Computed values

r2SCAN meta-GGA predicts that Pd1 Si1 (space group No. 129) has an atomic volume of 14.2 Å^3/atom. Experimentally, Pd1 Si1 (Pnma) has a volume of 14.51 Å³/atom (diffraction).

r2SCAN+U predicts that Ba1 Cu5 La4 O12 (space group No. 83) has an atomic volume of 13.2 Å^3/atom.

r2SCAN meta-GGA predicts that Ir2 Sr1 Zn3 (space group No. 63) has an atomic volume of 18.6 Å^3/atom.

r2SCAN meta-GGA gives La2ScSi2 (space group P4/mbm) an atomic volume of 25.6 Å^3/atom.

r2SCAN meta-GGA gives Fe2 Mn1 Pd6 (space group No. 12) an atomic volume of 14.5 Å^3/atom.

r2SCAN+rVV10 predicts that Bi1 La3 S2 (space group No. 164) has an atomic volume of 28.6 Å^3/atom.

r2SCAN meta-GGA predicts that Cu3 F12 Sb1 (space group No. 229) has an atomic volume of 14.5 Å^3/atom.

r2SCAN meta-GGA gives Mg1 Sc3 Zn2 (space group No. 123) an atomic volume of 20.1 Å^3/atom.

r2SCAN meta-GGA gives Ge4 La2 Mg1 Ni3 (space group No. 115) an atomic volume of 18.2 Å^3/atom.

r2SCAN meta-GGA predicts that Au3 Cu1 Ge4 La2 (space group No. 115) has an atomic volume of 20.4 Å^3/atom.

r2SCAN+U predicts that Cu6 F12 Rh1 (space group No. 148) has an atomic volume of 11.7 Å^3/atom.

r2SCAN meta-GGA gives Au3 Cu1 Zn2 (space group No. 65) an atomic volume of 15.2 Å^3/atom.